Calculated properties

Pt<sub>2</sub>TaSSe<sub>5</sub> (space group P3m1), V<sub>Se</sub><sup>0</sup> center (site 5 of 5), 36-atom cell
functional: rVV10
density of states within about 0.4 eV of the Fermi level: 0.378 states/eV per atom

Ga<sub>5</sub>NAs<sub>4</sub> (space group Imm2)
functional: DFT-LDA
density of states within about 0.4 eV of the Fermi level: 0.033 states/eV per atom

Y<sub>4</sub>CTe<sub>2</sub> (space group P-1), B<sub>C</sub> center, 1 in 5
functional: r²SCAN
density of states within about 0.4 eV of the Fermi level: 0.628 states/eV per atom

La2Pd4GaAl3 (space group C222), neutral Al vacancy (4-fold site), 30-atom cell
functional: r²SCAN
density of states within about 0.4 eV of the Fermi level: 0.641 states/eV per atom

PtSnTe<sub>4</sub> (space group P2/m)
functional: SG4
density of states within about 0.4 eV of the Fermi level: 0.398 states/eV per atom
energy of mixing from PtTe2 and SnTe2 in the P-3m1 structure: -2.725 meV/atom

Mo3Ir (space group Pm-3n), Pt substituting for Ir, 1 in 8
functional: HSE
density of states within about 0.4 eV of the Fermi level: 0.885 states/eV per atom

InZnTi<sub>4</sub>N<sub>2</sub> (space group P-6m2), Zn<sub>In</sub><sup>0</sup> center, 32-atom cell
functional: HSE
density of states within about 0.4 eV of the Fermi level: 0.332 states/eV per atom

Sr2Au2Ge3 (space group P21/m), Zn substituting for Ge (9-fold site), 1 in 12
functional: r²SCAN
density of states within about 0.4 eV of the Fermi level: 0.324 states/eV per atom

CoMn<sub>2</sub>V<sub>3</sub> (space group P4/mmm)
functional: r²SCAN+rVV10
remark: doubtful
density of states within about 0.4 eV of the Fermi level: 0.851 states/eV per atom
spin polarisation near the Fermi level: 10.79 %
largest spin moment on one atom: 2.398 μB

Mg3CdPdPtCu6 (space group R3m)
functional: r²SCAN
density of states within about 0.4 eV of the Fermi level: 0.299 states/eV per atom
energy of mixing from Mg4PdPtCu6 and Cd4PdPtCu6 in the R-3m structure: 0.610 meV/atom

Al<sub>2</sub>Pt<sub>2</sub>FeMnTi<sub>2</sub> (space group P-4m2), Ag<sub>Fe</sub> center, 1 in 4
functional: r²SCAN
remark: doubtful: the run may have ended in a false, metastable or unconverged electronic or spin state
density of states within about 0.4 eV of the Fermi level: 0.691 states/eV per atom
spin polarisation near the Fermi level: -20.21 %
net spin moment of the cell: 17.59 μB
largest spin moment on one atom: 3.545 μB

AuY<sub>4</sub>AsSe<sub>2</sub> (space group P2/m), V<sub>Y</sub><sup>0</sup> center (next to 2 As, 1 Au and 3 Se), 32-atom cell
functional: r²SCAN
density of states within about 0.4 eV of the Fermi level: 0.540 states/eV per atom

FeGe<sub>2</sub> (iron digermanide) (space group I4/mcm), Mn<sub>Fe</sub> center, 1 in 8
functional: GGA-PBEsol
density of states within about 0.4 eV of the Fermi level: 0.531 states/eV per atom
spin polarisation near the Fermi level: -26.25 %
net spin moment of the cell: 8.648 μB
largest spin moment on one atom: 1.246 μB

Ga<sub>3</sub>Mg<sub>6</sub>Ba<sub>2</sub> (space group P31m), Si<sub>Ga</sub> center, 1 in 9
functional: GGA-PBEsol
density of states within about 0.4 eV of the Fermi level: 0.644 states/eV per atom

NiLa<sub>2</sub>O<sub>4</sub> (space group Cmce)
functional: r²SCAN
density of states within about 0.4 eV of the Fermi level: 0.212 states/eV per atom
spin polarisation near the Fermi level: -66.81 %
largest spin moment on one atom: 1.520 μB
expt.: ordered moment 1.7 μB (for Ni, roughly, by neutron diffraction)

VTiSi (space group P4/nmm)
functional: optB86b-vdW
density of states within about 0.4 eV of the Fermi level: 0.617 states/eV per atom

Al<sub>4</sub>Ni<sub>2</sub>PtRu (space group P4/mmm), Cu<sub>Ni</sub> center (site 1 of 2), 1 in 8
functional: GGA-PBEsol
density of states within about 0.4 eV of the Fermi level: 0.379 states/eV per atom

Nb<sub>2</sub>ZrHfN<sub>4</sub> (space group P3m1)
functional: GGA-PBEsol
density of states within about 0.4 eV of the Fermi level: 0.291 states/eV per atom

Mn<sub>2</sub>LaBSi<sub>2</sub> (space group P4/mmm)
functional: r²SCAN+rVV10
density of states within about 0.4 eV of the Fermi level: 0.363 states/eV per atom
spin polarisation near the Fermi level: -17.01 %
largest spin moment on one atom: 2.799 μB

Sr4AuZn3 (space group Pmm2), Ni substituting for Au, 1 in 4
functional: HSE03
density of states within about 0.4 eV of the Fermi level: 0.687 states/eV per atom

ThRh4B4 (space group P42/nmc), Gd substituting for Th, 1 in 4
functional: r²SCAN
density of states within about 0.4 eV of the Fermi level: 0.397 states/eV per atom
spin polarisation near the Fermi level: -0.28 %
net spin moment of the cell: 7.079 μB
largest spin moment on one atom: 7.064 μB

Ru5CoAl6 (space group P4/mmm), neutral N interstitial, 24-atom cell
functional: vdW-DF-cx
density of states within about 0.4 eV of the Fermi level: 0.599 states/eV per atom

Mg6Si2N (space group Fm-3m), Sn substituting for Mg, 1 in 48
functional: r²SCAN+rVV10
density of states within about 0.4 eV of the Fermi level: 0.301 states/eV per atom

AuRu<sub>2</sub>Ti<sub>3</sub> (space group P4/mmm), Ti<sub>Au</sub><sup>0</sup> center, 24-atom cell
functional: GGA-PBEsol
density of states within about 0.4 eV of the Fermi level: 0.779 states/eV per atom